Calculations on a neutral Zn-on-Ge antisite (site 1 of 3) in Sr2Zn3SnGe4 (P-4m2) (30-atom cell, from the pure elements) with GAM (remark: doubtful: it includes the strain energy of another functional's geometry) yield an E_form of 0.3 eV.

Calculations on Mg7 P1 Te8 (Fmm2) (near pair) with CHGNet 0.3.0+D3(BJ) (machine-learned potential) (remark: doubtful) yield a pairwise interaction energy ΔE_int (positive = repulsive) of -0.341 eV.

With SevenNet-0 (machine-learned potential), we obtain for Bi substituting for Si in FeSi2 (P4/mmm) (1 in 16) a substitution energy of 2.8 eV.

Calculations on the (10-10) surface of Au7In6Sb2 (P-3m1) (7.9 Å film) with r2SCAN+SOC yield a vacuum work function of 4.5 eV.

With PET-OMat-S (machine-learned potential), we obtain for the (11-20) surface of Co3PdNi (R3m) (6.4 Å film) a surface formation energy of 2.0 J/m².

Calculations on the (10-10) surface of Ti3Ni3Ge2Si (P-62m) (5.3 Å film) with BEEF-vdW yield an electronic density of states near the Fermi level (within about 0.2 eV) of 1.260 states/eV per atom.

With DFT (PBEsol), we obtain for Ba3 Fe2 Nb1 O9 (P-3m1) a C13 of 85.50 GPa, a C33 of 310.4 GPa, a C44 of 80.14 GPa, a largest on-site spin moment of 2.899 μB and a Hill-averaged Poisson ratio of 0.263.

With evGW0@PBEsol, we obtain for Mg2SnSiP4 (I-4) a calculated largest gap near EF of 2.094 eV and a calculated energy separation between the highest filled and lowest empty states of 2.094 eV.

With BEEF-vdW, we obtain for an isolated sheet of Cl6 Hg1 Ir1 (C2) (1 ML) a spin polarization around the Fermi energy of -82.61 % and a largest on-site spin moment of 0.571 μB.

Calculations on Ag2 Pd1 Sn1(11-20) (P-6m2) (4.5 Å thick) with DFT (PBEsol) yield a calculated band gap Eg of 0.0 eV.

With DFT (PBEsol), we obtain for As1 Ba2 Cu1 O1 (P2₁/m) a hole eff. mass (directional harmonic avg.) of 0.376 m₀, a Voigt–Reuss–Hill shear modulus of 28.28 GPa, a Young's modulus E in the Hill approximation of 72.33 GPa, a Hill-averaged Poisson ratio of 0.279, an aggregate compressional wave velocity VP of 3.920 km s⁻¹ and an isotropic aggregate VS of 2.170 km s⁻¹.

With PET-OMat-S (machine-learned potential), we obtain for Cu2 Mg1 Y1 (Fm-3m) a ΔEf of -0.2 eV atom⁻¹.

Calculations on the (101) surface of Ta4VMn5 (P4/mmm) (11.7 Å film) with r2SCAN+rVV10 yield an electronic density of states near the Fermi level (within about 0.2 eV) of 0.508 states/eV per atom.

With DFT (r2SCAN), we obtain for FeB-type LaSi (Pnma) a volume per atom of 26 Å^3/atom. In the lab, it shows a volume of 25.16 Å³/atom (diffraction).

With OFR2, we obtain for Mg substituting for In (6-fold site) in Sr2In (P31m) (1 in 9) an electronic density of states near the Fermi level (within about 0.4 eV) of 0.955 states/eV per atom.

Calculations on Sb substituting for Se (site 1 of 6) in NbMo3Se6Te2 (P1) (1 in 12) with PET-MAD-S 1.6 (machine-learned potential) (remark: doubtful: it includes the strain energy of another functional's geometry) yield a substitution energy of 1.6 eV.